DFT results

Pd$_{4}$Se (#114) was studied in DFT (r2SCAN), where its formation energy from the elements equals -0.2 eV atom⁻¹.

Ca$_{2}$MgP$_{2}$ (#14) was studied in hybrid DFT (HSE06), where its calculated VBM–CBM gap equals 2.2 eV.

Within DFT (r2SCAN), LiFeAlSi (#216) (no spin) is found to have an incompressibility of 141 GPa.

CdFeO3 (R-3) was studied in DFT (r2SCAN), where its net magnetization equals 0.8 Bohr magnetons per atom.

NH$_{3}$I (#166) was studied in r2SCAN+D4, where its average volume per atom equals 16 A^3/atom.

LiScGeO$_{4}$ (#62) was studied in DFT (r2SCAN), where its average volume per atom equals 11 A^3/atom.

Sr2PdO3 (Immm) was studied in DFT-PBE, where its net magnetization equals 0.0 Bohr magnetons per atom.

Within DFT-PBE, BaTaIr5B2 (P4/mmm) is found to have a calculated VBM–CBM gap of 0.0 eV.

Ba$_{3}$Bi$_{5}$O$_{12}$ (#1) was studied in DFT (r2SCAN), where its formation energy from the elements equals -1.8 eV atom⁻¹.

Within DFT (r2SCAN), K$_{4}$BeMnS$_{4}$ (#131) is found to have a calculated VBM–CBM gap of 2.8 eV.

Cs$_{5}$Bi$_{3}$B$_{2}$S$_{10}$ (#10) (gap: HSE06, wavelength: 589, thickness: 500) was studied in r2SCAN+rVV10 with independent particles and HSE06's gap, where its electronic contribution to the relative permittivity at the independent-particle level equals 6.00.

Within hybrid DFT (HSE06), Cs$_{2}$LiGaF$_{6}$ (#164) is found to have a calculated min. direct gap of 8.62 eV, a mass per unit volume of 4.30 g/cm3 and an E$_{hull}$ (compound itself excluded from the hull) of -2 meV/atom.

Ni$_{6}$Be$_{3}$Si$_{2}$ (#166) (compare: mixture) was studied in PBE against the same mixture, where its PBE decomposition energy E$_{d}$ (compound minus competing-phase mixture) equals 28 meV/atom.

SrBiO$_{2}$I (#11) was studied in r2SCAN+rVV10, where its average volume per atom equals 25 A^3/atom. As measured, SrBiO2I (Cmcm) has a volume of 22.80 Å³/atom (diffraction).

KNi$_{2}$P$_{2}$ (#123) was studied in r2SCAN+rVV10, where its average volume per atom equals 18 A^3/atom.

Sm$_{2}$WSiO$_{8}$ (#119) (temperature: 1200) was studied in PET-OMat corrected by r2SCAN, by classical dynamics, where its linear thermal expansivity α averaged over 300–1200 K in molecular dynamics with a DFT-corrected ML force field equals 5.3 ppm/°C.

Within hybrid DFT (HSE06), Ca$_{2}$CdSnS$_{4}$ (#47) is found to have a calculated min. direct gap of 1.71 eV.

Within DFT (r2SCAN), NaMnV2Se4 (R-3m) is found to have a maximum atomic magnetic moment μ$_{max}$ of 4.33 Bohr magnetons, a spontaneous magnetization of 0.00 T, a magnitude of the spin polarization at the Fermi level of 100 % and a magnetic energy difference ΔE = E$_{other}$ − E$_{FM}$ (lowest-energy other order) of -56 meV per magnetic atom.

Within DFT (r2SCAN), ScIrAs (#189) is found to have a net magnetization of 0.0 Bohr magnetons per atom.

Tl3ScF6 (C2/c) (no spin) was studied in DFT (r2SCAN), where its mass per unit volume equals 6.84 g/cm3 and its E$_{coh}$ per atom equals 4.43 eV atom⁻¹.

Within DFT (r2SCAN), CsPdO2 (Cmcm) is found to have a net magnetization of 0.2 Bohr magnetons per atom.

Within r2SCAN+rVV10, Sr2GaOsO6 (R-3m) is found to have a calculated VBM–CBM gap of 1.0 eV.

K$_{3}$Nb$_{3}$V$_{2}$O$_{14}$ (#164) was studied in r2SCAN+rVV10, where its average volume per atom equals 15 A^3/atom.

Within r2SCAN with spin-orbit coupling, K2AgAuI6 (C2/m) is found to have a valence-band-edge spin splitting calculated with r²SCAN of 0.000 meV, a Rashba spin-orbit coupling strength at the top of the valence band in r2SCAN of 0.00 eV Å, a r²SCAN spin-splitting energy ΔE at the CBM of 0.000 meV, an α$_{R}$ (CBM, r2SCAN) of 0.00 eV Å and a valley splitting at the valence band maximum (r2SCAN) of 0.000 meV.